| compound | space group | case | functional | remark | result | experimental value |
|---|---|---|---|---|---|---|
| AlAsGaSb | R3m, no. 160 | (0001) plane strained biaxially by +1.6% | r2SCAN+rVV10 | - | volume 26 Å3/atom | - |
| In3TeSeS | Cm | +1% biaxial strain in the (100) plane | DFT-HSE06 | doubtful: the step to a band edge, which was taken from another method's bands, may not hold here | calculated direct gap E_g,dir 0.995 eV | - |
| Br8LiSbSn2 | P4mm, no. 99 | - | DFT (LDA) | doubtful | density of states within about 0.4 eV of the Fermi energy 0.179 states/eV per atom | - |
| Cr2HfMo4Nb | P4/mmm, no. 123 | under uniaxial strain of +1% in the [001] direction | PET-OMat-S (machine-learned potential) | - | strain energy 1.178 meV atom⁻¹; uniaxial stress (tension positive) 2.371 GPa | - |
| Sr2TiRuO6 | P4/mmm | +3.6% biaxial strain in the (100) plane | HSEsol | - | highest spin magnetic moment among all atomic sites 0.847 μ_B | - |
| delta-niobium mononitride | - | - | DFT-PBE | - | density of states within about 0.2 eV of the Fermi energy 0.463 states/eV per atom; ⟨v_F⟩ 8.386 10⁵ m/s | - |
| 4H-silicon carbide | - | - | DFT-PBE | - | average electron effective mass 0.36 mₑ | electron mass = 0.36 m_e (4H, conductivity) |
| GeNiPtSi | P2_1/m, no. 11 | +3% uniaxial deformation along [100], cell otherwise fixed | DFT-PBE | - | density of states within about 0.2 eV of the Fermi energy 0.367 states/eV per atom; strain energy 9.415 meV atom⁻¹; uniaxial stress (tension positive) 6.857 GPa | - |
| Cd2SSe | - | ultrathin sheet | DFT-PBEsol | doubtful | ionization potential 4.9 eV | - |
| AsMg2RbSe | I-4m2, no. 119 | ε_biax = -1.5% in the (001) plane, all other strains zero | LDA (VWN) | - | calculated direct gap E_g,dir 0.721 eV | - |
| fluorite-type PtGa2 | Fm-3m | - | DFT-r2SCAN | - | density of states within about 0.2 eV of the Fermi energy 0.373 states/eV per atom; ⟨v_F⟩ 10.95 10⁵ m/s | - |
| Ge2HfSi2Ta3 | Pm, no. 6 | - | DFT-PBEsol | - | volume 16 Å3/atom | - |
| Ag2CdPb | Fm-3m | - | DFT-PBE | - | ΔE_f 0.1 eV/atom | - |
| Ge3Sn | P-6m2 | - | PET-OMat-S (machine-learned potential) | - | lowest zone-center optical phonon frequency (negative if imaginary) 33.09 1/cm | - |
| Ag2O4PbSi | P-3m1, no. 164 | under 4 GPa | DFT-r2SCAN | - | volume 14 Å3/atom | - |
| cubic double perovskite MnO6Sr2W | Fm-3m, no. 225 | - | DFT-r2SCAN | - | ΔE_f -2.8 eV/atom | - |
| Ag2Cu3 | R-3m | +3.38% shear strain between [1-100] and [0001] | DFT-r2SCAN | - | calculated bandgap 0.0 eV | - |
| rutile nickel(II) fluoride | - | - | DFT-HSE06 | - | calculated direct gap E_g,dir 5.992 eV; highest spin magnetic moment among all atomic sites 1.783 μ_B | band gap = 9.0 eV, ordered moment = 2 μB (tetragonal, for Ni, 23 K) |
| GaInO2 | P4mm, no. 99 | - | PBE+D3(BJ) | - | ΔE_f -1.0 eV/atom | - |
| Co3GeHf3Si2 | P-62m, no. 189 | - | SevenNet-0 (machine-learned potential) | - | elastic stiffness constant C44 71.72 GPa; Voigt-Reuss-Hill Poisson ratio ν_VRH 0.355; longitudinal sound velocity v_l (polycrystalline) 4.758 km/s; isotropic aggregate V_S 2.256 km/s; Debye temperature from elastic constants 308.1 K | - |
| molybdenum ditelluride | - | ultrathin sheet, uniaxial strain ε_yy = +2%, y in-plane and ⊥ shortest lattice vector | DFT-PBE | - | vacuum work function 4.5 eV | - |
| Ba2Hf3O9Sr | P4/mmm, no. 123 | - | SevenNet-0 (machine-learned potential) | - | ΔE_f -3.4 eV/atom | - |
| cubic CaTiO3 | Pm-3m | - | PW91 | - | volume 12 Å3/atom | CaTiO3 (Pnma): volume = 11.18 Å³/atom (diffraction) |
| TlIn3SbBi3 | Amm2 | +3% biaxial strain in the (001) plane | DFT-r2SCAN | - | volume 31 Å3/atom | - |